DFT results

We ran r2SCAN on CaNiIn5 (P4/mmm) and found that its total magnetic moment per atom is 0.00 μB per atom. When Re3Co (P63/mmc) is calculated with r2SCAN, the largest site-resolved magnetic moment is 0.83 μB, the saturation magnetic polarisation J_s is 0.14 T, the magnitude of the spin polarisation P at the Fermi energy is 41 % and the energy by which FM order is favored over the best competing order is 11 meV per magnetic atom. We ran the relaxation of a second structure type (r2SCAN) on LiScGe (P4/nmm) and found that its calculated E_g^KS(half-Heusler) − E_g^KS(initial phase) is 0.96 eV and its volume difference of the half-Heusler phase relative to the original structure is 15.4 %. When HfVGe (I4/mmm) is calculated with PBEsol+DMFT at 600 K with a fixed double counting, the minimum of the magnetic-ion character at the VBM and at the CBM (DMFT, 0 if gapless or if the gap is set by a wide band) is 0.00 %. We ran r2SCAN on MgCo2Si (P4/mmm) and found that its V/N is 11.8 Å³ per atom. We ran r2SCAN on a Zr2Zn(110) slab (I4/mmm) and found that its vacuum work function is 4.12 eV. When α-AgGaO2 is calculated with AFQMC on cohesion (with the RPA's size correction), the AFQMC cohesive energy is 4.25 eV per atom and the correlation share of E_coh is 47 %. When Cu2InAlSeS3 (P1) is calculated with r2SCAN, the formation energy is -0.76 eV per atom. We ran r2SCAN on LaNi2GeH (Cmcm) and found that its total magnetic moment per atom is 0.00 μB per atom. We ran r2SCAN+DMFT at 600 K with a fixed double counting, paramagnetic on Ti4WBi2 (I4/mcm) and found that its PM-state E_gap (DMFT) is 0.0 eV, its correlation-induced mass enhancement calculated with DMFT is 1.23, its electronic specific heat coefficient γ per formula unit from dynamical mean-field theory is 8.4 mJ/(mol K²), its largest unscreened (instantaneous) local moment along one axis within DMFT is 1.62 μB and its maximum persistent local magnetic moment along one axis in the paramagnetic state (DMFT) is 0.16 μB. When MoCrAl2B2 (Amm2) is calculated with PBEsol, the formation energy is -0.42 eV per atom. When SiO2 (amorphous) is measured, the mean surface energy is 0.27 J/m² (surface enthalpy). We ran r2SCAN on a SiO2(010) slab (Cm) and found that its surface energy per unit area is 1.46 J/m2. We ran r2SCAN on LaPtCuGe2 (P4/nmm) and found that its total magnetic moment per atom is 0.00 μB per atom. When BaLaF5 (P21/m) is calculated with G0W0 with spin-orbit coupling, the calculated electronic band gap is 11.44 eV. When Sr2Pd3Si5 (Ibam) is calculated with HSE06, the calculated electronic band gap is 0.00 eV. We ran r2SCAN on ZnAl2GeN4 (Pmn2_1) and found that its formation energy is -0.99 eV per atom. Measurements on CuCrO2 (P63/mmc) find a volume of 10.92 Å³/atom (diffraction). When CuCrO2 (P6_3/mmc) is calculated with r2SCAN+U, the V/N is 10.9 Å³ per atom. When cation-ordered wurtzite Zn3WN4 is calculated with G0W0 with the Bethe-Salpeter equation (from r2SCAN), the lowest zero-momentum exciton energy E_X (G0W0/BSE) is 3.75 eV and the E_b (lowest singlet exciton, G0W0 QP levels) is 0.263 eV. We ran r2SCAN+U on ZnNi9O10 (P-1) and found that its B_0 is 211 GPa. When Sr3Sc2O6 (R-3c) is calculated with r2SCAN, the V/N is 14.2 Å³ per atom. When MgTe2O5 (Pbcn) is calculated with HSE06, the calculated E_g (direct) is 3.34 eV. When Ti3Co2Ga3 (P-62m) is calculated with r2SCAN, the density ρ is 6.84 g cm⁻³, the formation energy ΔE_cp relative to the most competing phases is 42 meV atom⁻¹, the cohesive energy is 4.47 eV per atom and the Fermi-level density of states is 0.45 per eV per atom. We ran derived from r2SCAN and from AFQMC on cohesion (with the RPA's size correction) on MgCN2 (R-3m) and found that its volume-normalised AFQMC cohesive energy is 0.4975 eV/Å³. We ran HSE06 with spin-orbit coupling on Bi2Sn2Te5 (P-3m1) and found that its calculated electronic band gap is 0.00 eV.